Q: What does PET-MAD-S 1.6 (machine-learned potential) give for Ag4SnGeSe2Te4 (Cm) (remark: without LO-TO splitting)?
A: The highest zone-center phonon is 224 cm⁻¹.

Task: estimate the r2SCAN result for TiFe₂Al (P4/mmm, #123) (remark: without LO-TO splitting).
Answer: highest zone-center phonon 329 cm⁻¹

Task: estimate the PET-OMat-S (machine-learned potential) result for Au₇Cu (Fmmm, #69) (remark: without LO-TO splitting).
Answer: highest zone-center phonon 144 cm⁻¹

Q: What does MACE-MPA-0+D3(BJ) (machine-learned potential) give for LiTlO (P6₃mc, #186) (remark: without LO-TO splitting)?
A: The highest zone-center phonon is 427 cm⁻¹.

Q: What does rVV10 give for CS₂ (Pnma, #62) (under 1 GPa pressure) (remark: without LO-TO splitting)?
A: The highest zone-center phonon is 1502 cm⁻¹.
Experimentally, CS2 (Cmce) at ambient pressure has a highest zone-centre phonon of 1530 cm⁻¹ (ATR infrared).

Task: estimate the PBEsol result for LiIn₃P₂Te₂ (P-4m2, #115) (remark: without LO-TO splitting).
Answer: highest zone-center phonon 358 cm⁻¹

Task: estimate the PBEsol result for Nb7Pt (R-3m) (remark: without LO-TO splitting).
Answer: highest zone-center phonon 249 cm⁻¹

Q: What does HSE06 give for Ta₂TiSiC₄ (P3m1, #156) (remark: without LO-TO splitting)?
A: The highest zone-center phonon is 765 cm⁻¹.

Q: What does PBEsol give for CaZnV2O7 (C2) (remark: without LO-TO splitting)?
A: The highest zone-center phonon is 897 cm⁻¹.

Q: What does PET-OMat-S (machine-learned potential) give for Mg2Hg2S3Se (R-3m) (remark: without LO-TO splitting)?
A: The highest zone-center phonon is 316 cm⁻¹.

Task: estimate the PET-OMAD-S (machine-learned potential) result for Ru₄Nb₃C₆ (R-3m, #166) (remark: without LO-TO splitting).
Answer: highest zone-center phonon 684 cm⁻¹

Q: What does SevenNet-l3i5 (machine-learned potential) give for NiTi₂Ge₂ (C2/m, #12) (remark: without LO-TO splitting)?
A: The highest zone-center phonon is 298 cm⁻¹.